[revTPSS] L12 ThRh3: formation energy from the elements = -0.66 eV atom⁻¹; vs expt.: formation enthalpy = -321.7 kJ/mol (cubic, 298 K)
[DFT-PBEsol] Cr3C2 (Pnma): bulk modulus B0 = 350 GPa; vs expt.: bulk modulus = 292 GPa (powder, synchrotron XRD in a diamond anvil cell to 44.5 GPa)
[r2SCAN+D3] TiCl4 (P21/c): unit-cell parameter a = 9.630 Å, b lattice parameter = 6.447 Å, lattice parameter c = 9.649 Å, unit-cell angle β = 102.05 degrees
[AM05] TlGaTe2 (I4/mcm): cell volume per atom = 30.3 Å³ per atom; vs expt.: volume = 30.48 Å³/atom (diffraction)